First-principles data

## cubic BAs (F-43m), window: 700 1400
PBEsol results
Raman scattering efficiency of the strongest peak in the 700–1400 cm⁻¹ range: 0.0 10⁻⁹ per cm and steradian
combined scattering efficiency of all Raman peaks from 700 to 1400 cm⁻¹ (longitudinal optical phonons omitted): 0.0 10⁻⁹ per cm and steradian
highest Γ-point phonon frequency without LO–TO splitting: 691 1/cm
experimental value: highest zone-centre phonon = 698 cm⁻¹ (zinc blende, single crystal, 294 K, Raman spectroscopy)